{"compound": "AgLi4I5", "space_group": "I4/m", "method": "HSEsol", "atomic volume [A^3/atom]": 26.3}
{"compound": "Nb2EuKO6", "space_group": "Imm2", "method": "r2SCAN meta-GGA", "atomic volume [A^3/atom]": 12.9}
{"compound": "RuMnF8", "space_group": "C222_1", "method": "r2SCAN+U", "atomic volume [A^3/atom]": 15.5}
{"compound": "CaP", "space_group": "P-62m", "method": "HSEsol", "atomic volume [A^3/atom]": 23.5}
{"compound": "Ho2O3", "space_group": "R-3c", "method": "r2SCAN meta-GGA", "atomic volume [A^3/atom]": 14.2, "measured": "Ho2O3 (Ia-3): volume = 14.91 Å³/atom (diffraction)"}
{"compound": "InTl2NaF6", "space_group": "R3", "method": "PBE0", "atomic volume [A^3/atom]": 18.7}
{"compound": "VHfF6", "space_group": "Fm-3m", "method": "HSE06 hybrid DFT", "atomic volume [A^3/atom]": 17.0, "measured": "volume = 16.25 Å³/atom (diffraction)"}
{"compound": "AgCsBr3", "space_group": "I4/mmm", "method": "r2SCAN meta-GGA", "atomic volume [A^3/atom]": 32.4}
{"compound": "AgGaAl2O5", "space_group": "P3m1", "method": "HSE06 hybrid DFT", "atomic volume [A^3/atom]": 10.3}
{"compound": "NiCs2Br6", "space_group": "Fm-3m", "method": "DFT (PBE)", "atomic volume [A^3/atom]": 36.1}
{"compound": "Au4K5Cl", "space_group": "R-3m", "method": "r2SCAN meta-GGA", "atomic volume [A^3/atom]": 29.8}
{"compound": "B2O3", "space_group": "I2_13", "method": "DFT (PBE)", "atomic volume [A^3/atom]": 16.4, "measured": "B2O3 (P3121): volume = 9.05 Å³/atom (diffraction)"}
{"compound": "V2O2N", "space_group": "Cc", "method": "r2SCAN meta-GGA", "atomic volume [A^3/atom]": 9.8}
{"compound": "Na2MoF6", "space_group": "C2/m", "method": "r2SCAN+U", "atomic volume [A^3/atom]": 19.1}
{"compound": "Hg3Te2Cl2", "space_group": "I2_13", "method": "r2SCAN meta-GGA", "atomic volume [A^3/atom]": 30.2, "measured": "volume = 29.01 Å³/atom (diffraction)"}
{"compound": "wurtzite MgS", "space_group": "P6_3mc", "method": "HSEsol", "atomic volume [A^3/atom]": 22.3, "measured": "MgS (Fm-3m): volume = 17.61 Å³/atom (diffraction)"}
{"compound": "NbBaLiO4", "space_group": "P4/nmm", "method": "r2SCAN meta-GGA", "atomic volume [A^3/atom]": 13.4}
{"compound": "AlGaPt", "space_group": "F-43m", "method": "DFT (PBEsol)", "atomic volume [A^3/atom]": 17.1}
{"compound": "GaCsO2", "space_group": "I-42d", "method": "r2SCAN+U", "atomic volume [A^3/atom]": 17.8}
{"compound": "CoW6P2", "space_group": "P-4m2", "method": "r2SCAN meta-GGA", "atomic volume [A^3/atom]": 14.6}
{"compound": "RbAgSiP2", "space_group": "Fmmm", "method": "r2SCAN meta-GGA", "atomic volume [A^3/atom]": 27.8}
{"compound": "Rb2PdCr9S16", "space_group": "P-1", "method": "r2SCAN meta-GGA", "atomic volume [A^3/atom]": 19.0}
{"compound": "TiScLiO4", "space_group": "C2", "method": "r2SCANh", "atomic volume [A^3/atom]": 10.8}
{"compound": "ScLiAsH", "space_group": "P-6m2", "method": "DFT (PBE)", "atomic volume [A^3/atom]": 12.8}